Computed values

Task: estimate the MACE-MPA-0 (machine-learned potential) result for Sr9Te2Se [No. 12].
Answer: V/N 47.4 Å³ per atom

Q: What does PBEsol give for Sc3ZnGa2 [P4/mmm]?
A: The V/N is 18.1 Å³ per atom.

Task: estimate the SCAN+rVV10 result for Au2SiSe3 [No. 36].
Answer: CBM effective mass 0.32 m₀

Q: What does PET-OMat-S (machine-learned potential) give for MgCaS2 [No. 63] (remark: without LO-TO splitting)?
A: The ω_max(Γ) is 370 cm⁻¹.

Q: What does HSE06+D3 give for carbon disulfide (CS2) [No. 64]?
A: The maximum first-shell bond length around carbon is 1.542 Å.

Task: estimate the LDA result for Ca8N2P2TeSe [No. 38].
Answer: enthalpy of formation -1.41 eV atom⁻¹

Q: What does LDA give for YBaF5 [No. 123]?
A: The theoretical energy gap is 6.54 eV.

Task: estimate the r2SCAN result for SnPb [No. 166] (under uniaxial strain of -3% in the [1-100] direction, other dimensions fixed).
Answer: density of states within about 0.2 eV of the Fermi energy 0.152 states/eV per atom, strain-induced change in total energy 6.341 meV atom⁻¹ and uniaxial stress (tension positive) -1.801 GPa

Q: What does PBEsol give for HfMg2O4 [No. 227] (under 4 GPa pressure) (remark: without LO-TO splitting)?
A: The ω_max(Γ) is 798 cm⁻¹.

Task: estimate the vdW-DF result for Ni2SiO4 [Fd-3m].
Answer: maximum spin magnetic moment on a single atom 1.577 Bohr magnetons
Experimentally, Ni2SiO4 (Pnma) has an ordered moment of 2.03 μB (for Ni, 2 K, neutron powder diffraction).

Q: What does r2SCAN give for GaInN2 [No. 8]?
A: The ρ_calc is 6.567 g/cm3, the average nearest-neighbor distance is 2.004 Å, the lattice parameter a is 12.37 Å, the lattice parameter b is 3.357 Å, the unit cell dimension c is 5.857 Å and the β angle of the conventional unit cell is 117.8 °.

Task: estimate the HSE06 result for Ba3Sb2S4Te2 [No. 166].
Answer: theoretical energy gap 0.95 eV

Q: What does HSE06 give for SnAl2ZnP4 [No. 121]?
A: The V/N is 21.6 Å³ per atom.

Task: estimate the PBEsol result for Mg3Au2 [No. 166].
Answer: enthalpy of formation -0.27 eV atom⁻¹

Task: estimate the PET-MAD-S 1.6 (machine-learned potential) result for InPtTi6 [No. 200].
Answer: enthalpy of formation -0.42 eV atom⁻¹

Q: What does HSE06 give for AlIrY [No. 189]?
A: The enthalpy of formation is -1.01 eV atom⁻¹.